First-principles data

crystal & space group & system & method & result & experiment \\
\hline
MgTiAuLi & F-43m & - & TM & electron effective mass m* 0.85 m_e & - \\
Pt5SiAs & P4/mmm & on the lattice of Ni5SiAs & GGA-PBEsol & lowest ω$_{opt}$(Γ) (< 0 if imaginary) 107.5 cm-1 & - \\
SrAu$_4$P$_2$ & R$\bar{3}$m & - & LDA & density of electronic states g(E) within roughly 0.2 eV on either side of the Fermi level 0.195 states/eV per atom & - \\
Ta$_2$Nb$_3$V & R$\bar{3}$m & - & r²SCAN & ΔH$_f$ 0.1 eV per atom & - \\
GaAlAs$_2$ & P3m1 & +0.5% biaxial strain parallel to (0001) & HSE & theoretical VBM–CBM gap 1.5 eV & - \\
InAuSb$_2$ & Pmm2 & - & PET-OMAD-S (machine-learned potential) & cell volume per atom 24 Å³/atom & - \\
In$_5$NP$_4$ & R3m & uniaxially strained by +1.5% along [0001] & SevenNet-0 (machine-learned potential) & lowest ω$_{opt}$(Γ) (< 0 if imaginary) 34.25 cm-1 & - \\
γ-TiCu & P4/nmm & +2.4% biaxial strain in the (100) plane, other dimensions held & r²SCAN & nearest-neighbor distance averaged over all atoms 2.619 Å; shortest center-to-vertex distance in the Cu coordination polyhedron 2.574 Å; maximum distance from Cu to its first-shell neighbors 2.777 Å & - \\
SrCoSi & P4/nmm & - & HISS+SOC & theoretical VBM–CBM gap 0.0 eV & - \\
WRh$_3$ & P6$_3$/mmc & - & BEEF-vdW & cell volume per atom 15 Å³/atom & volume 14.00 Å³/atom (diffraction) \\
Al$_2$B$_4$As$_5$P & Cm & - & r²SCAN & ΔH$_f$ -0.1 eV per atom & - \\
Li$_3$HF$_2$ & C2/c & - & PET-OMAD-S (machine-learned potential) & polycrystalline shear wave velocity 5.136 km/s; Debye temperature (elastic) 838.1 K & - \\